Simulation summary

Cu at the Pd position (next to 7 Ga, 1 Hf and 6 Pd) in HfPd3Ga2 in P-3m1, trigonal (sublattice concentration 1/18) was studied in GGA-PBEsol, where its electronic DOS in a window of about ±0.4 eV centered on the Fermi energy equals 0.453 states/eV per atom.

Within HSE, Sc2Se3 in R-3c is found to have a computed energy band gap of 2.04 eV. Experiment gives Sc2Se3 (Fddd) a band gap of 2.13 eV.

Within r2SCAN+D3(BJ), a neutral Nb monovacancy in TiNb2Al9 in Fmmm, orthorhombic (36-atom supercell, elemental reference states) is found to have a formation energy E_f of 3.10 eV.

Within optB86b-vdW, Ga5As3Sb2 in I-4m2, tetragonal is found to have a computed energy gap between occupied and unoccupied states of 0.000 eV.

Within LDA, VTeSe4 in C2/m is found to have a net magnetic moment μ of 0.17 μB/atom.

Sr2Sc2CuAgTe6 in Amm2 was studied in r²SCAN, where its direction-averaged hole mass m_h (harmonic mean) equals 0.313 m₀ and its formation energy referenced to the Cmcm phases of SrScCuTe3 and SrScAgTe3 equals 0.303 meV per atom.

Mn3Cr3Fe5Si5 in R3m, rhombohedral was studied in MACE-MPA-0 (machine-learned potential), where its G_Hill equals 95.65 GPa, its E_VRH equals 243.6 GPa, its highest phonon frequency at q = 0 for the cell used in the calculation equals 376.3 1/cm, its formation energy referenced to the Pm-3m phases of Mn3Fe8Si5 and Mn3Cr8Si5 equals -21.55 meV per atom, its polycrystalline Poisson's ratio ν (Hill average) equals 0.273 and its longitudinal wave velocity of the polycrystalline aggregate equals 6.671 km s⁻¹.

Within GGA-PBEsol, Nb2W2Mo3C7 in P3m1, trigonal is found to have an electronic DOS in a window of about ±0.4 eV centered on the Fermi energy of 0.363 states/eV per atom, a G_Hill of 215.0 GPa, an E_VRH of 536.3 GPa, an elastic stiffness coefficient c11 of 595.1 GPa, an elastic stiffness coefficient c12 of 240.6 GPa and an elastic stiffness coefficient c13 of 166.8 GPa.

2H-ScCuO2 in P63/mmc was studied in r²SCAN, where its unit-cell edge length a equals 3.216 Å and its length of lattice vector c equals 11.35 Å. Experimentally, ScCuO2 (P63/mmc) has a = 3.223, c = 11.413 Å.

Sc at the Cu position in copper metasilicate in Pmma, orthorhombic (25% Sc doping) was studied in r2SCAN+D3(BJ) (remark: not the ground state), where its computed energy gap between occupied and unoccupied states equals 0.000 eV.

Within BEEF-vdW, a slab cut parallel to the (10-10) plane of RuZn2Si (roughly 10 angstroms thick, using the ordered phase's crystallographic axes, outermost ruthenium atoms replaced by rhodium) is found to have a work function φ of 4.45 eV.

Within HSE03, B19 MoRh in Pmma, orthorhombic is found to have a computed energy band gap of 0.00 eV. When MoRh (phase not stated) is measured, the band gap is 0 eV (a metal, no gap).

Bi2Fe4SO8 in Pm (middle pair) was studied in HSE (remark: not the ground state; doubtful: it includes the strain energy of another functional's geometry), where its pair interaction energy (negative = attractive) equals -0.838 eV.

Cu3Au-type Ni3Sn was studied in vdW-DF3-opt1, where its electronic DOS in a window of about ±0.4 eV centered on the Fermi energy equals 0.869 states/eV per atom.

A slab cut parallel to the (11-20) plane of KZnP (~8 Å thick) was studied in N12-SX, where its computed minimum direct band gap equals 2.277 eV.

Within BEEF-vdW, CdZnHg2STe3 in Amm2 is found to have a v_t (polycrystal) of 1.478 km s⁻¹ and an elastic Debye temperature θ_D of 153.7 K.

Within r²SCAN, an YNiIn(10-10) slab in P-62m, hexagonal (6.4 Å thick film) is found to have a mean nearest-neighbour (NN) spacing of 2.710 Å, a film thickness t from the outermost nuclear positions of 4.863 Å and a min. internuclear distance of 2.606 Å.

Within PBEsol+D3, LiSb3O4Cl2 in Amm2, orthorhombic is found to have a direction-averaged hole mass m_h (harmonic mean) of 0.914 m₀.

Within GGA-PBEsol, YNi2Zn in Pmma, orthorhombic is found to have a K_0 of 104 GPa.

FeIrCo4 in Pmmm, orthorhombic was studied in GGA-PBEsol (remark: not the ground state), where its electronic DOS in a window of about ±0.2 eV centered on the Fermi energy equals 1.363 states/eV per atom, its degree of spin polarisation around E_F equals -21.92 %, its G_Hill equals 115.5 GPa, its E_VRH equals 295.8 GPa, its largest atomic spin magnetic moment equals 2.557 Bohr magnetons and its polycrystalline Poisson's ratio ν (Hill average) equals 0.281.

Neutral antisite S on the Pt sublattice in PtSTe in P21/m, monoclinic (calculated in a cell of 24 atoms) was studied in GGA-PBEsol, where its mean radial displacement of the defect's first coordination shell (positive outward) equals 0.125 Å and its largest host-atom relaxation distance equals 0.357 Å.

a MgRuRhSi(110) slab in F-43m, cubic (8.4 Å thick film) was studied in r²SCAN (remark: doubtful), where its electronic DOS in a window of about ±0.2 eV centered on the Fermi energy equals 0.508 states/eV per atom.

Neutral antisite Mg on the P sublattice in BaMg2P2 in I4/mmm, tetragonal (45-atom supercell, elemental reference states) was studied in r2SCAN+SOC, where its formation energy E_f equals 4.63 eV.

Zr at the Hf position in hafnium tritelluride in P21/m, monoclinic (sublattice concentration 1/8) was studied in HSE06+D3(BJ), where its substitutional energy equals -0.36 eV.

Within HSE06+D3, a sheet of Bi2SSe2 in R3m (1 layer) is found to have a computed minimum direct band gap of 1.970 eV and a direction-averaged hole mass m_h (harmonic mean) of 1.511 m₀.

Within HSE03, a neutral Ru monovacancy (next to 6 Ru and 8 Ti) in Ti5Ru8Al3 in P2/m, monoclinic (calculated in a cell of 32 atoms) is found to have an electronic DOS in a window of about ±0.4 eV centered on the Fermi energy of 0.371 states/eV per atom.

The (110) surface of WIr2Al in P4/mmm (8.0 Å film) was studied in r²SCAN, where its computed energy band gap equals 0.00 eV.

Hg at the Al position in B2 iron monoaluminide (12.5% Hg doping) was studied in r²SCAN, where its total spin magnetic moment of the cell equals 17.62 Bohr magnetons and its largest atomic spin magnetic moment equals 2.390 Bohr magnetons.

In7PAs4Sb2 in P1, triclinic was studied in PBE0 (remark: doubtful), where its computed largest spacing between adjacent energy levels near the Fermi level equals 0.207 eV and its computed energy gap between occupied and unoccupied states equals 0.207 eV.

Within optB88-vdW, Cs4Pb2Cl4IBr3 in Amm2, orthorhombic is found to have a V/N of 40.3 Å³ per atom.

a Sc4NbCo5(101) slab in P4/mmm, tetragonal (12.1 Å thick film) was studied in HISS, where its work function φ equals 3.56 eV.

Neutral antisite Al on the Mo sublattice (next to 9 Al and 3 Ni) in Mo2NiAl9 in P1, triclinic (calculated in a cell of 36 atoms) was studied in GGA-PBEsol, where its electronic DOS in a window of about ±0.4 eV centered on the Fermi energy equals 0.335 states/eV per atom.